Computed values

1. face-centered cubic Pt, +3.6% shear strain between [110] and [001]: BLYP DOS within ~0.2 eV of E$_F$ 2.018 states/eV per atom, mean Fermi velocity ⟨v$_F$⟩ 3.694 10⁵ m/s, orientationally averaged unscreened plasma frequency 7.911 eV, ρ$_{0λ}$ averaged over transport directions 3.967 10⁻¹⁶ Ω m², E$_{strain}$ 2.341 meV atom⁻¹, shearing stress (τ) 1.383 GPa; vs expt.: unstrained Pt (Fm-3m): plasma energy 5.15 eV (Drude fit by eye to infrared optical constants)
2. NbTaW$_2$ (P4/mmm): PBE+rVV10L DOS within ~0.2 eV of E$_F$ 0.693 states/eV per atom, mean Fermi velocity ⟨v$_F$⟩ 6.646 10⁵ m/s
3. NbAl$_2$ (P6/mmm): DFT (PBEsol) DOS within ~0.2 eV of E$_F$ 0.604 states/eV per atom, mean Fermi velocity ⟨v$_F$⟩ 4.291 10⁵ m/s, orientationally averaged unscreened plasma frequency 4.755 eV, ω$_p$ (basal plane) 4.649 eV, Drude plasma energy ħω_p along the c axis 4.958 eV, ρ$_{0λ}$ averaged over transport directions 11.37 10⁻¹⁶ Ω m²
4. TiTa3 (Cmmm), on the lattice of TiMo3: DFT (r2SCAN) DOS within ~0.2 eV of E$_F$ 1.343 states/eV per atom, mean Fermi velocity ⟨v$_F$⟩ 4.032 10⁵ m/s, orientationally averaged unscreened plasma frequency 7.326 eV, ρ$_{0λ}$ averaged over transport directions 4.968 10⁻¹⁶ Ω m²
5. HfZr$_2$AlN$_4$ (I-4m2): DFT (PBE) DOS within ~0.2 eV of E$_F$ 0.203 states/eV per atom
6. Ag (Fm-3m): DFT (r2SCAN) (remark: doubtful) DOS within ~0.2 eV of E$_F$ 0.258 states/eV per atom
7. LaRu$_2$P$_2$ (I4/mmm): DFT (PBEsol) DOS within ~0.2 eV of E$_F$ 0.489 states/eV per atom, modulus of rigidity (Hill average) 75.90 GPa, E$_{VRH}$ 189.3 GPa, elastic constant C$_{11}$ 310.1 GPa, elastic constant C$_{12}$ 123.2 GPa, elastic constant C$_{13}$ 83.48 GPa
8. GaAlAs$_2$ (R-3m): DFT (LDA) DOS within ~0.2 eV of E$_F$ 0.496 states/eV per atom, mean Fermi velocity ⟨v$_F$⟩ 7.526 10⁵ m/s
9. VTiC (R3m): rev-vdW-DF2 DOS within ~0.2 eV of E$_F$ 0.891 states/eV per atom, mean Fermi velocity ⟨v$_F$⟩ 2.650 10⁵ m/s
10. L10 NiCu (P4/mmm): DFT (LDA) (remark: doubtful) DOS within ~0.2 eV of E$_F$ 1.080 states/eV per atom
11. IrCu (P4/mmm): DFT (LDA) DOS within ~0.2 eV of E$_F$ 1.491 states/eV per atom, mean Fermi velocity ⟨v$_F$⟩ 3.512 10⁵ m/s, orientationally averaged unscreened plasma frequency 7.536 eV, ω$_p$ (basal plane) 8.090 eV, Drude plasma energy ħω_p along the c axis 6.281 eV, ρ$_{0λ}$ averaged over transport directions 4.407 10⁻¹⁶ Ω m²
12. C49 TiSi$_2$: DFT (PBEsol) DOS within ~0.2 eV of E$_F$ 0.263 states/eV per atom, modulus of rigidity (Hill average) 116.6 GPa, E$_{VRH}$ 274.2 GPa, Poisson's ratio (Hill) 0.176, v$_L$ (polycrystal) 8.463 km/s, shear sound speed (polycrystalline) 5.308 km/s; vs expt.: TiSi2 (C49, Cmcm): Young's modulus 142 GPa (film, wafer curvature); TiSi2 (Cmcm): Poisson's ratio 0.27 (film, substrate curvature and X-ray diffraction); TiSi2 (Fddd): shear modulus 115 GPa, longitudinal speed of sound 8.63 km/s (at room temperature, from the elastic constants, on a single crystal), transverse speed of sound 5.34 km/s (at room temperature, from the elastic constants, on a single crystal)
13. CrB-type CaSi, at 2 GPa: DFT (r2SCAN) DOS within ~0.2 eV of E$_F$ 0.369 states/eV per atom, orientationally averaged unscreened plasma frequency 2.744 eV, ρ$_{0λ}$ averaged over transport directions 30.78 10⁻¹⁶ Ω m²
14. SrAlSi (P-6m2): DFT (r2SCAN) DOS within ~0.2 eV of E$_F$ 0.386 states/eV per atom, mean Fermi velocity ⟨v$_F$⟩ 6.009 10⁵ m/s, orientationally averaged unscreened plasma frequency 3.996 eV, ω$_p$ (basal plane) 4.322 eV, Drude plasma energy ħω_p along the c axis 3.249 eV, ρ$_{0λ}$ averaged over transport directions 19.77 10⁻¹⁶ Ω m²
15. alpha-MoB$_2$ (P6/mmm), at 5 GPa: DFT (PBEsol) DOS within ~0.2 eV of E$_F$ 0.475 states/eV per atom, mean Fermi velocity ⟨v$_F$⟩ 6.644 10⁵ m/s, modulus of rigidity (Hill average) 177.1 GPa, E$_{VRH}$ 452.9 GPa, elastic constant C$_{11}$ 638.9 GPa, elastic constant C$_{12}$ 154.5 GPa; vs expt.: MoB2 (phase not stated) at ambient pressure: Young's modulus 569 GPa
16. AuAl$_3$ (P6$_3$/mmc): MS2 DOS within ~0.2 eV of E$_F$ 0.441 states/eV per atom